| formula | symmetry | functional | V/N [A^3/atom] | observed |
|---|---|---|---|---|
| Hg$_{2}$MnPt$_{3}$Se$_{6}$ | P$\bar{3}$m1 | r2SCAN meta-GGA | 21 | - |
| PaSbTe | I4/mmm | r2SCAN+rVV10 | 28 | - |
| cesium orthoborate | P6$_{3}$/mmc | DFT (PBE) | 25 | - |
| Fe$_{5}$TiNbO$_{12}$ | R3 | r2SCAN+rVV10 | 11 | - |
| YB$_{2}$C$_{2}$ | I4/mcm | DFT (PBE) | 10 | - |
| HgPd$_{3}$S$_{4}$ | Pm$\bar{3}$n | r2SCAN meta-GGA | 18 | - |
| Y$_{6}$CoBi$_{2}$ | P2$_{1}$/c | r2SCAN meta-GGA | 29 | - |
| tetragonal TmPd₂Si₂ | #139 | DFT (PBE) | 17 | - |
| hexagonal DyPt₂Sb | #194 | DFT (PBE) | 21 | - |
| K$_{2}$Re$_{3}$As$_{3}$ | P$\bar{6}$m2 | DFT (PBE) | 25 | - |
| beryllium metaphosphate | C2 | r2SCAN meta-GGA | 11 | BeP2O6 (P21/c): volume 11.51 Å³/atom (diffraction) |
| Ga$_{12}$O$_{17}$ | P6$_{3}$/mmc | r2SCAN meta-GGA | 12 | - |
| SrBi2O6 | P-31m | DFT (PBE) | 17 | volume 15.77 Å³/atom (diffraction) |
| Cs5Co2O7 | Cmce | HSE06 hybrid DFT | 24 | - |
| LiAgTe | P4/nmm | HSEsol | 21 | - |
| Rb$_{3}$Mn$_{2}$Br$_{7}$ | I4/mmm | r2SCAN+U+rVV10 | 32 | - |
| Th$_{4}$Pd$_{5}$Bi | Immm | DFT (PBE) | 24 | - |
| GdZn$_{3}$P$_{3}$ | P6$_{3}$/mmc | r2SCAN meta-GGA | 19 | - |
| RbCo$_{2}$TeO$_{6}$ | C2 | r2SCAN+rVV10 | 15 | - |
| MgV2O6 | C2 | r2SCAN meta-GGA | 22 | MgV2O6 (C2/m): volume 11.28 Å³/atom (diffraction) |
| SrSnTe$_{2}$ | P2$_{1}$2$_{1}$2$_{1}$ | DFT (PBE) | 37 | - |
| cobalt tetrafluoride | P2$_{1}$/c | r2SCAN meta-GGA | 12 | - |
| Y$_{3}$CoPd$_{2}$Sn$_{3}$ | P$\bar{6}$2m | r2SCAN meta-GGA | 21 | - |
| CaNi(TeO$_{3}$)$_{2}$ | P$\bar{1}$ | r2SCAN+U | 16 | - |